{"compound": "Ba1 La1 O6 Ru1 Sr1", "space_group": "R3, no. 146", "system": "(0001)-plane biaxial strain: -4.5%", "method": "DFT (PBE)", "volume [Å³ per atom]": 15.6}
{"compound": "GdLaCu4Sn4", "space_group": "P4mm", "method": "PBE+U", "largest single-site spin moment (m_max) [μB]": 6.930}
{"compound": "Ge2 Pd1 Pt1", "space_group": "P2_1, no. 4", "method": "DFT (PBEsol)", "E_f [eV atom⁻¹]": -0.36}
{"compound": "Cr1 Si1 Zn1", "space_group": "C2, no. 5", "method": "DFT (PBEsol)", "electronic DOS in a window of about ±0.2 eV centered on the Fermi energy [states/eV per atom]": 0.845, "DOS spin polarization near EF [%]": -6.90, "largest single-site spin moment (m_max) [μB]": 0.896}
{"compound": "Al1 Cu2 Ti3", "space_group": "Pmmn, no. 59", "system": "[010] axis strained uniaxially by +2.4%", "method": "DFT (r2SCAN)", "calculated E_gap [eV]": 0.00}
{"compound": "ordered SrHf0.5Zr0.5O3", "space_group": "P4/mmm, no. 123", "method": "SCAN", "calculated E_gap [eV]": 4.00}
{"compound": "ordered Mg0.2Cd0.8O", "space_group": "I-4, no. 82", "method": "MACE-MPA-0 (machine-learned potential)", "volume [Å³ per atom]": 15.9}
{"compound": "Pt1 Si1", "space_group": "I-4m2, no. 119", "measured": "Pt1 Si1 (Pnma): volume = 14.79 Å³/atom (diffraction)", "method": "PET-OMAD-S (machine-learned potential)", "volume [Å³ per atom]": 15.3}
{"compound": "Ba2 Hf1 Nb1 O6", "space_group": "P4/mmm, no. 123", "method": "MACE-MPA-0 (machine-learned potential)", "E_f [eV atom⁻¹]": -3.20}
{"compound": "ordered Cd0.5Hg0.5Te", "space_group": "P3m1, no. 156", "system": "(0001)-plane biaxial strain: +2%", "method": "DFT (PBEsol)", "lowest zone-center optical phonon frequency (negative if imaginary) [1/cm]": 23.11}
{"compound": "zinc-blende ZnS", "space_group": "F-43m", "system": "+2% biaxial strain in the (001) plane, other dimensions held", "method": "DFT (PBEsol)", "E_strained − E_unstrained [meV atom⁻¹]": 7.305, "mean in-plane normal stress in the tension-positive convention [GPa]": 3.163}
{"compound": "Cr1 Ge2 Li5 O8", "space_group": "C2, no. 5", "method": "DFT (r2SCAN)", "largest single-site spin moment (m_max) [μB]": 2.820}
{"compound": "Mn2Te3", "space_group": "R-3c", "system": "+0.8% biaxial strain in the (0001) plane", "method": "MACE-MPA-0 (machine-learned potential)", "E_strained − E_unstrained [meV atom⁻¹]": 0.532, "mean in-plane normal stress in the tension-positive convention [GPa]": 0.415}
{"compound": "α-Ti", "space_group": "P63/mmc", "method": "revPBE", "lowest zone-center optical phonon frequency (negative if imaginary) [1/cm]": 135.2}
{"compound": "Rb2 S1", "space_group": "Fm-3m, no. 225", "system": "at the lattice parameters of K2S", "method": "hybrid DFT (HSE06)", "calculated E_gap [eV]": 3.15}
{"compound": "VSn2S6", "system": "sheet", "method": "DFT (PBEsol)", "remark": "doubtful", "electronic DOS in a window of about ±0.2 eV centered on the Fermi energy [states/eV per atom]": 0.397}
{"compound": "Hf1 Mo1 N2", "space_group": "P-6m2, no. 187", "system": "pressurized to 12 GPa", "method": "DFT (PBE)", "volume [Å³ per atom]": 10.6}
{"compound": "Ag2 O7 P2 Pd1", "space_group": "C2/c, no. 15", "method": "DFT (PBE)", "shortest bond length from O to its first coordination sphere [angstrom]": 1.512, "d_max from O to its first coordination shell [angstrom]": 1.625}
{"compound": "Ba3 Hf1 O9 Sn2", "space_group": "P4/mmm, no. 123", "method": "DFT (r2SCAN)", "E_f [eV atom⁻¹]": -2.92}
{"compound": "Co1 Ni3 Si4", "space_group": "Pm, no. 6", "system": "(010)-plane biaxial strain: +1.5%", "method": "GFN1-xTB (tight binding)", "volume [Å³ per atom]": 13.4}
{"compound": "H1 V2", "space_group": "I4_1/amd, no. 141", "system": "(001)-plane biaxial strain: -3%", "method": "DFT (PBEsol)", "electronic DOS in a window of about ±0.4 eV centered on the Fermi energy [states/eV per atom]": 0.690, "mean in-plane normal stress in the tension-positive convention [GPa]": -14.16}
{"compound": "CuPt-ordered Ga0.5Al0.5As", "method": "DFT (PBE)", "volume [Å³ per atom]": 23.6}
{"compound": "Ag2 Au1 In1 Pd1", "space_group": "R3m, no. 160", "system": "(0001)-plane biaxial strain: -2.4%", "method": "r2SCAN+rVV10", "electronic DOS in a window of about ±0.2 eV centered on the Fermi energy [states/eV per atom]": 0.287}
{"compound": "Zr5CrN6", "space_group": "Pmmm", "system": "on the lattice of Zr5TiN6", "method": "DFT (PBEsol)", "mean NN distance [angstrom]": 2.219, "⟨dNN⟩ (Cr site, 6-fold coordination) [angstrom]": 2.196}
{"compound": "Mg6 Se1 Te5", "space_group": "Cmmm, no. 65", "method": "PBEsol+D3(BJ)", "calculated E_gap [eV]": 0.55}
{"compound": "Cl1 Cr1 P1", "space_group": "P-6m2, no. 187", "method": "DFT (LDA)", "net magnetization [μ_B/atom]": 0.68}
{"compound": "Al1 La1 O3", "space_group": "Imma, no. 74", "system": "shear strain of +2.25% between the [100] and [010] directions", "measured": "unstrained Al1 La1 O3 (rhombohedral perovskite, R-3c): static permittivity = 23 (298 K)", "method": "DFT (PBEsol)", "εs": 25.9}
{"compound": "ordered Ga0.5In0.5P", "space_group": "Ima2, no. 46", "method": "PET-MAD-S 1.6 (machine-learned potential)", "volume [Å³ per atom]": 22.9}
{"compound": "ordered Ge0.25Si0.75", "space_group": "P2/m, no. 10", "system": "[100] axis strained uniaxially by +0.5%", "method": "GLLB-SC", "calculated E_gap [eV]": 0.55}
{"compound": "As1 Ga1", "system": "(110)-plane biaxial strain: -1.5%", "method": "GFN1-xTB (tight binding)", "E_strained − E_unstrained [meV atom⁻¹]": 3.658, "mean in-plane normal stress in the tension-positive convention [GPa]": -1.655}
{"compound": "Al1 O6 Rb6 Sc1", "space_group": "Cm, no. 8", "system": "at the lattice parameters of Rb6GaAlO6", "method": "DFT (PBE)", "calculated E_gap [eV]": 2.66}
{"compound": "Cu1 W3", "space_group": "P2/m, no. 10", "system": "at the lattice parameters of W3Ag", "method": "DFT (PBE)", "electronic DOS in a window of about ±0.2 eV centered on the Fermi energy [states/eV per atom]": 0.750}